Ga$_{2}$GeTe (R$\bar{3}$m) by WC (remark: doubtful: it includes the strain energy of another functional's geometry) -> formation energy 0.0 eV per atom
LaYIr2As2 (Imm2), 1 + 1 superlattice by vdW-DF-cx -> density of states within about 0.4 eV of the Fermi level 0.571 states/eV per atom
ordered FrZn$_{0.5}$Cd$_{0.5}$As (P$\bar{6}$m2), (1,1) superlattice by PET-MAD-S 1.6 (machine-learned potential) -> bulk modulus 30 GPa
AgAu (Pm-3m), 1 + 1 superlattice by EAM (force field) -> volume 17 Å³ per atom
HoCsS$_{2}$ (R$\bar{3}$m) by r2SCAN meta-GGA (remark: not the ground state; doubtful: the cell isn't fully relaxed) -> volume 29 Å³ per atom
ordered Sr$_{1.5}$Ca$_{1.5}$Zn (Pmmm), (1,1) superlattice by BEEF-vdW (remark: doubtful: it includes the strain energy of another functional's geometry) -> formation energy -0.1 eV per atom
HfTiO (P2/c), (2,2) superlattice by BEEF-vdW -> formation energy -1.7 eV per atom
NbGa (I41/amd) by r2SCAN meta-GGA -> volume 16 Å³ per atom
Hf$_{2}$TaWSi$_{2}$ (P2$_{1}$/m), (4,4) superlattice by PET-OMat-S (machine-learned potential) -> shear modulus (Hill average) 98.51 GPa, Young's modulus (Hill average) 250.2 GPa, Poisson's ratio (Hill average) 0.270, longitudinal speed of sound in a polycrystal 4.995 km/s, transverse speed of sound in a polycrystal 2.804 km/s, elastic Debye temperature 360.0 K
Ta$_{5}$VPd$_{2}$ (P$\bar{4}$m2) by PBEsol+DMFT -> largest lasting moment of a d shell in the paramagnet 0.677 μB, largest instantaneous moment of a d shell 2.008 μB, mass enhancement of the quasiparticles 1.217
BaAuP (I$\bar{4}$m2) by DFT-LDA -> density of states within about 0.4 eV of the Fermi level 0.270 states/eV per atom
CrMoB$_{3}$ (C2/m), (2,2) superlattice by MACE-MPA-0 (machine-learned potential) -> volume 9 Å³ per atom
FeCo$_{2}$Ir$_{2}$ZnGa$_{2}$ (P4/mmm), (2,2) superlattice by HISS -> computed band gap 0.0 eV
ordered NbMo$_{2.5}$W$_{2.5}$ (P2/c), (2,2) superlattice by HSE06 hybrid DFT -> volume 16 Å³ per atom
Zn$_{2}$VS$_{4}$ (I$\bar{4}$) by HSE06 hybrid DFT -> net magnetic moment 0.1 μB per atom
LuAgTe$_{2}$ (P$\bar{3}$m1) by DFT (PBEsol) -> volume 27 Å³ per atom
FeCo$_{4}$ZnGa$_{2}$ (P4/mmm) by DFT (PBEsol) -> elastic constant C44 142.8 GPa, highest zone-centre vibration of the computed cell 302.3 cm⁻¹, Poisson's ratio (Hill average) 0.314, longitudinal speed of sound in a polycrystal 5.936 km/s, transverse speed of sound in a polycrystal 3.094 km/s, elastic Debye temperature 460.3 K
wurtzite GeC (P6$_{3}$mc) by r2SCAN meta-GGA -> elastic constant C44 134.7 GPa, Poisson's ratio (Hill average) 0.166, Vickers hardness (empirical estimate) 24.50 GPa, longitudinal speed of sound in a polycrystal 8.292 km/s, transverse speed of sound in a polycrystal 5.248 km/s, elastic Debye temperature 752.3 K
SiP, 2D form, 180°-twisted bilayer with P in the hollow position by rVV10 -> computed band gap 0.9 eV
Sr$_{2}$AgMg (P2$_{1}$/m) by DFT (PBEsol) -> density of states within about 0.4 eV of the Fermi level 0.794 states/eV per atom
Lu$_{6}$Al$_{2}$CO (P4/mmm), (2,2) superlattice by DFT (PBEsol) -> volume 20 Å³ per atom
TaWRu$_{4}$In$_{2}$ (R$\bar{3}$m), (1,1) superlattice by HSE06 hybrid DFT -> computed band gap 0.0 eV
L12 TiPt3 (Pm-3m) by HSEsol -> volume 15 Å³ per atom [lab value: volume = 14.80 Å³/atom (diffraction)]
Hf$_{6}$MnInBi (P$\bar{6}$) by v2-sregTM -> density of states within about 0.4 eV of the Fermi level 0.930 states/eV per atom